When Sc3AlO6 (space group Cmc21) is calculated with Boltzmann equation in r2SCAN, the wave-like tunneling fraction of the lattice thermal conductivity at 300 K from the Boltzmann transport equation with r2SCAN is 17.43 %, the lattice thermal conductivity anisotropy κ_max/κ_min at 300 K (r2SCAN) is 1.78, the r2SCAN phonon thermal conductivity κ_ph in the direction of poorest heat conduction at 300 K is 3.24 W/m-K, the r2SCAN average phonon linewidth-to-frequency ratio at 300 K is 2.4 % and the average lattice thermal conductivity at 300 K from the Boltzmann transport equation with r2SCAN is 4.55 W/m-K. When Ca2Sc2Sn2O (001) (space group I4/mmm, No. 139) is calculated with DFT (r2SCAN), the E_surf is 0.47 J/m2. We ran r2SCAN+rVV10 on Co3Se4 (space group C2/m) and found that its formation energy per atom is -0.32 eV atom⁻¹. When Co0.75Se (alloy, γ) is measured, the formation enthalpy is -71.4 kJ/mol, or -0.423 eV/atom (873 K result recalculated to 298 K with estimated heat capacity, isopiestic vapour pressure). When IrPt4 (space group R-3m, No. 166) is calculated with DFT (r2SCAN), the formation energy per atom is 0.03 eV atom⁻¹. We ran PBE0 on Sr12Al14O33 (S12A7) (space group P1, No. 1) and found that its optical dielectric constant is 2.56, its wavenumber of the lowest optical phonon at the Γ point is 56 cm-1 and its highest Γ-point phonon frequency including LO–TO splitting is 916 cm-1. When AlSnF5 (space group Immm, No. 71) is calculated with hybrid DFT (HSE06), the calculated direct gap E_g^dir is 5.38 eV. We ran DFT (r2SCAN) on monoclinic vanadium dioxide (space group P21/c, No. 14) and found that its 58.4 nm reflectivity calculated with time-dependent DFT is 9.4 %, its 30.4 nm reflectivity calculated with time-dependent DFT is 0.45 %, its TD-DFT optical penetration depth δ_p at λ = 58.4 nm is 7.1 nm and its TD-DFT optical penetration depth δ_p at λ = 30.4 nm is 18.8 nm. When AlTa7N8 (space group Fm-3m, No. 225) is calculated with DFT (r2SCAN), the formation energy per atom is -1.02 eV atom⁻¹. We ran DFT (r2SCAN) on CoPt8 (411) (space group I4/mmm, No. 139) and found that its E_surf is 1.90 J/m2. When TiWB2 (space group Amm2, No. 38) is calculated with DFT (r2SCAN), the spin polarization of the current (negative for minority spin) is 0.00 %, the minimum plasma frequency over all directions is 3.15 eV, the highest Drude plasma frequency along any direction is 4.02 eV, the resistivity–MFP product is 20.3 10⁻¹⁶ Ω m², the ρ × λ (best axis) is 17.5 10⁻¹⁶ Ω m² and the ρ_0λ along the worst transport axis is 26.8 10⁻¹⁶ Ω m². We ran DFT (r2SCAN) on beta-mercuric chromate and found that its density is 5.84 g/cm^3, its E_compound − E_competing phases is -19 meV/atom and its E_coh per atom is 3.85 eV atom⁻¹. Experiment gives HgCrO4 (monoclinic) a density of 6.06 g/cm³ (298 K). When KTaSe3 (space group P63mc, No. 186) is calculated with r2SCAN+rVV10, the spin polarization of the current (negative for minority spin) is 0.00 %, the rms group velocity of electrons at the Fermi energy is 2.49 10⁵ m/s, the minimum plasma frequency over all directions is 0.72 eV, the resistivity–MFP product is 183.8 10⁻¹⁶ Ω m², the ρ × λ (best axis) is 159.8 10⁻¹⁶ Ω m² and the ρ_0λ along the worst transport axis is 262.7 10⁻¹⁶ Ω m². When V7Co6 (space group R-3m, No. 166) is calculated with DFT (r2SCAN), the formation energy per atom is -0.08 eV atom⁻¹. We ran r2SCAN+rVV10 on La4Zn2O (space group I4/mmm, No. 139) and found that its average volume per atom is 26.6 Å³ per atom. We ran Ziman's formula (on r2SCAN's electron-phonon coupling, with PBEsol's spin-orbit correction) on ordered Hf0.75Zr0.25N (space group R-3m, No. 166) (spin-orbit: if heavy) and found that its phonon-limited TCR at 300 K (r2SCAN, including any SOC correction) is 0.406 % per K. We ran DFT (r2SCAN) on Sc4OsPt3 (space group Im-3m) and found that its magnetic moment is 0.00 μ_B/atom. When MgAl2Te4 (space group I-4, No. 82) (temperature: 300) is calculated with Boltzmann equation in PET-MAD, on a structure that the potential relaxed and DFT didn't, the direction-averaged lattice thermal conductivity at 300 K from the phonon BTE with a machine-learning interatomic potential is 5.50 W/m-K, the κ_L along the highest-κ_L direction (BTE, MLIP, 300 K) is 6.59 W/m-K, the lattice thermal conductivity along the least conductive direction at 300 K (BTE, machine-learned potential) is 4.96 W/m-K, the lattice thermal conductivity anisotropy ratio κ_max/κ_min at 300 K (BTE, machine-learned potential) is 1.33, the Tr(κ_L)/3 of the isotope-pure crystal at 300 K from the phonon Boltzmann equation with an ML interatomic potential is 5.69 W/m-K and the average phonon linewidth-to-frequency ratio at 300 K from the Boltzmann transport equation with a machine-learned interatomic potential is 0.70 %. We ran r2SCANh on Sr3Zr2O7 (space group I4/mmm, No. 139) and found that its calculated E_g is 4.64 eV. When Zr3Te (space group I-4, No. 82) is calculated with r2SCAN, with independent particles, the extinction coefficient κ of the film at a wavelength of 365 nm is 2.39 and the thin-film refractive index (n) at λ = 365 nm is 2.31. When the (100) surface of Ag2GeSeS2 (space group Cmc21) is calculated with r2SCAN+rVV10, the IP is 5.75 eV. When Pb2Ti4O9F2 (space group C2/m) is calculated with r2SCAN+U, the bulk elastic modulus is 130 GPa. We ran r2SCAN+rVV10 on Y3Cu2 (space group P4/mbm, No. 127) and found that its formation energy per atom is -0.14 eV atom⁻¹. We ran r2SCAN+rVV10 on CsBeCl3 (space group R3m, No. 160) and found that its magnetic moment is 0.00 μ_B/atom. When inverse spinel nickel ferrite (space group Imma, No. 74) is calculated with r2SCAN+U (remark: without scattering by spins), the lattice thermal conductivity along the a axis at 300 K from the Boltzmann transport equation with r2SCAN+U is 29.84 W/m-K, the b-axis lattice thermal conductivity κ_l at T = 300 K from Boltzmann transport theory at the r²SCAN+U level is 29.43 W/m-K, the lattice thermal conductivity along the c axis at 300 K (BTE, r2SCAN+U) is 27.74 W/m-K, the r2SCAN+U Boltzmann-transport lattice thermal conductivity κ_l along the highest-κ direction at 300 K is 29.84 W/m-K and the r2SCAN+U BTE mean phonon thermal conductivity at 300 K neglecting phonon-isotope scattering is 29.29 W/m-K. In experiments on NiFe2O4 (Fd-3m), the thermal conductivity is 12.3 W/(m K) (polycrystal, 93.3% dense, 300 K, laser flash diffusivity). In experiments on NiFe2O4 (inverse spinel, Fd-3m), the thermal conductivity is 3.8 W/(m K) (298 K, approximate value).